PBE predicts that iron incorporated on the cobalt sublattice (FeCo) in CsCl-type CoSi (1-in-16 replacement) has a density of states within about 0.4 eV of the Fermi level of 0.588 states/eV per atom, a spin polarisation near the Fermi level of -30.94 % and a largest spin moment on one atom of 1.079 μB.
When SnSe (orthorhombic (GeS-type, Pnma)) is measured, the electron affinity is 4.03 eV ((100) face, photoemission plus optical absorption). HSE06@PBE gives a sheet of α-SnSe (space group Pnma) (1 layer) an electron affinity of 3.22 eV.
r²SCAN gives copper incorporated on the cadmium sublattice (CuCd) in CdAl2O4 (space group I41/amd, tetragonal) (1-in-4 replacement) a calculated widest gap near the Fermi level of 2.204 eV and a calculated gap between filled and empty levels of 0.375 eV.
PBE predicts that α-Co(10-10) (film 10.8 angstroms in thickness) has a density of states within about 0.2 eV of the Fermi level of 0.952 states/eV per atom, a spin polarisation near the Fermi level of -68.96 % and a largest spin moment on one atom of 1.803 μB.
PBE gives the (0001) surface of GdCl3 (space group P63/m) (8.1 Å film) an ionization energy of 7.18 eV.
TPSS predicts that a two-dimensional crystal of CoCl2 (space group P-3m1, trigonal) (layer count 1) has an ionization energy of 6.58 eV.
PET-OMat-S (machine-learned potential) predicts that CoAu(110) (space group P4/mmm, tetragonal) (film 7.8 angstroms in thickness) has a surface energy of 1.31 J/m2.
LDA gives boron incorporated on the nitrogen sublattice (BN) (next to 3 Ti and 3 Zr) in ordered Zr0.5Ti0.5N (space group R-3m, rhombohedral) (1-in-16 replacement) a substitution energy of 3.22 eV.
PBEsol predicts that Cu4OSe (space group P-43m, cubic) has a volume of 17.0 Å³/atom.
In experiments on InN (P63mc), the volume is 15.39 Å³/atom (diffraction). r²SCAN predicts that w-InN has a volume of 15.6 Å³/atom.
PBEsol gives NbMoB4(11-20) (space group P6/mmm, hexagonal) (film 9.2 angstroms in thickness) a surface energy of 2.72 J/m2.
HSE06@PBE gives a two-dimensional crystal of BiSb3Se2Te4 (space group Pm, monoclinic) (2-layer-thick film) a calculated band gap of 0.64 eV.
r²SCAN predicts that HfTa2Si6 (space group C222) has an energy of formation of -0.46 eV/atom.
LDA gives the (001) surface of rutile VO2 (space group P42/mnm) (4.3 Å film) a density of states within about 0.2 eV of the Fermi level of 0.412 states/eV per atom, a spin polarisation near the Fermi level of 96.86 % and a largest spin moment on one atom of 0.891 μB.
PBEsol gives germanium incorporated on the gallium sublattice (GeGa) in ordered Ga0.5Al1.5O3 (space group R3, rhombohedral) (1-in-4 replacement) a lattice constant a of 4.855 Å, a lattice constant c of 13.16 Å, a mean distance from the doped site to its 6 nearest neighbours of 2.080 Å and a change in volume per atom of 1.085 %.
PBEsol predicts that sodium incorporated on the barium sublattice (NaBa) (site 1 of 3) in Ba5SrO6 (space group C2/m, monoclinic) (1-in-10 replacement) has a lattice constant a of 19.97 Å, a lattice constant b of 3.831 Å, a lattice constant c of 6.660 Å, a mean distance from the doped site to its 6 nearest neighbours of 2.785 Å and a change in volume per atom of -2.329 %.
PBE gives SrAl2Si2(11-20) (space group P-3m1, trigonal) (film 8.4 angstroms in thickness) (remark: doubtful: it includes the strain energy of another functional's geometry) a surface energy of 0.77 J/m2.
PBEsol predicts that a (0001) thin film of HfSn2 (approx. thickness 13 Å, In instead of the outermost Sn) has a mean distance to the nearest neighbour of 2.941 Å, a height between the outermost atoms of 10.37 Å and a distance from a replaced site to the nearest atom of the rest of the film of 3.052 Å.
optB86b-vdW predicts that a (111) thin film of W (approx. thickness 7 Å, Nb instead of the outermost W) (remark: doubtful) has a density of states within about 0.2 eV of the Fermi level of 0.658 states/eV per atom.
HSE06@PBE gives the (11-20) surface of CdMgSSe (space group R3m) (8.3 Å film) a calculated band gap of 3.02 eV.
PBE0@PBE predicts that a sheet of Mo2Se2STe has a calculated band gap of 2.61 eV.
r²SCAN gives Ge9Si25P2 (space group Cm) (close pair) (remark: doubtful) an interaction energy of the pair (negative for attraction) of -0.238 eV.
When bulk HgSe (F-43m) is measured, the band gap is 0.0 eV (zero-gap material). r²SCAN predicts that zinc-blende HgSe(110) (space group F-43m, cubic) (film 17.4 angstroms in thickness) has a calculated band gap of 0.31 eV.
Measurements on CaTe (Fm-3m) find a formation enthalpy of -263.6 kJ/mol (B1, 298.15 K). PBEsol+D3(BJ) gives rock-salt CaTe (remark: doubtful: it includes the strain energy of another functional's geometry) an energy of formation of -1.68 eV/atom.
PBE+D3(BJ) gives arsenic incorporated on the sulfur sublattice (AsS) (site 6 of 7) in ordered SnS1.4Se0.6 (space group P3m1, trigonal) (4.76% As doping) a lattice constant a of 3.746 Å, a lattice constant c of 28.61 Å, a mean distance from the doped site to its 3 nearest neighbours of 2.699 Å and a change in volume per atom of -1.078 %.
PBE gives iridium incorporated on the cobalt sublattice (IrCo) in MnFe6Co (space group P4/mmm, tetragonal) (1-in-4 replacement) a lattice constant a of 5.705 Å, a lattice constant c of 2.840 Å, a mean distance from the doped site to its 8 nearest neighbours of 2.524 Å and a change in volume per atom of 1.554 %.
PBE gives a neutral vacant oxygen site (VO) in a sheet of SnO (36-site supercell, μ_O at the O-rich limit) a defect formation energy of 3.95 eV.
PBE gives gallium incorporated on the cadmium sublattice (GaCd) (next to 1 S and 5 Se) in Pb2Cd2SSe3 (space group Pm, monoclinic) (12.5% Ga doping) a lattice constant a of 7.238 Å, a lattice constant b of 4.192 Å, a lattice constant c of 7.208 Å, a mean distance from the doped site to its 6 nearest neighbours of 2.818 Å and a change in volume per atom of -0.572 %.
r²SCAN gives neutral interstitial silicon (Si(i)) in ordered PtGe0.5Si0.5 (space group Pm, monoclinic) (32-atom simulation cell, with respect to the elemental phases) a defect formation energy of 3.69 eV.
r²SCAN predicts that Ga3PSb2(100) (space group Imm2, orthorhombic) (film 8.3 angstroms in thickness) has a calculated band gap of 1.07 eV.
Experiment gives Sb2Se3 (orthorhombic, Pbnm setting, Pnma) an ionisation energy of 5.13 eV ((100) face, XPS valence band edge and secondary electron cut-off). PBE+D3(BJ) gives a two-dimensional crystal of Sb2Se3 (space group Pnma, orthorhombic) (2-layer-thick film) an ionization energy of 4.96 eV.
PBEsol predicts that nitrogen incorporated on the carbon sublattice (NC) (site 2 of 2) in Si2CGe (space group R3m, rhombohedral) (1-in-8 replacement) has a lattice constant a of 3.436 Å, a lattice constant c of 35.42 Å, a mean distance from the doped site to its 4 nearest neighbours of 2.045 Å and a change in volume per atom of 0.759 %.